Crystal	Symmetry	Case	experimental value	Functional	Remark	Highest Γ-point phonon frequency [cm^-1]
NbK₂F₄	I4/mmm	-	-	HSE	doubtful: it relaxed to a cell whose proportions differ from the given one's by over 8%; without LO-TO splitting	422
Ga₂PtRhTi₂	P6̄m2	+2.4% biaxial strain in the (0001) plane, other dimensions held	-	r²SCAN	without LO-TO splitting	289
ordered ReS₀.₅Se₀.₅Te	P3m1	-	-	r²SCAN+D3(BJ)	without LO-TO splitting	361
AuC₂N₃	Cmcm	-2.4% biaxial strain in the (001) plane	-	HSE06+D3	without LO-TO splitting	2527
AlMn	P4/mmm	at 15 GPa	-	MACE-MPA-0 (machine-learned potential)	doubtful: the cells may differ in a second way, such as a distortion that only some of them made, so their differences needn't come from the stated change; without LO-TO splitting	338
CaB₂TiO₆	R3̄c	on the lattice of CaB2HfO6	-	r²SCAN	without LO-TO splitting	1181
Al₃GaIn₂Sb₆	C222	-	-	r²SCAN	without LO-TO splitting	316
ferroelectric NbLiO₃	R3c	+2% biaxial strain in the (0001) plane	unstrained NbLiO3 (R-3): highest zone-centre phonon = 738 cm⁻¹ (powder, Raman scattering)	GGA-PBEsol	without LO-TO splitting	869
Bi₂Cu₂O₂SSe	P4mm	-1.2% uniaxial strain along [001]	-	rVV10	without LO-TO splitting	405
AlAuSr₂	R3m	-	-	PET-OMat-S (machine-learned potential)	without LO-TO splitting	244
CuSr₂O₂Cl	R3̄m	-	-	r²SCAN	without LO-TO splitting	655
WTl₂O₄	I4̄2m	-	-	HSE	without LO-TO splitting	948
SnAg₅	C2	-	-	HSE	without LO-TO splitting	153
TaAs	I4₁md	+4.5% shear strain between [001] and [110]	unstrained TaAs (non-centrosymmetric body-centred tetragonal, I41md): highest zone-centre phonon = 260.9 cm⁻¹ (single crystal, 300 K, polarized Raman scattering)	vdW-DF2	without LO-TO splitting	236
Pb3Si5	I-42m	-	-	GGA-PBEsol	without LO-TO splitting	434
Sc₃Se₂S	Immm	+1% uniaxial strain along [001]	-	GGA-PBEsol	without LO-TO splitting	372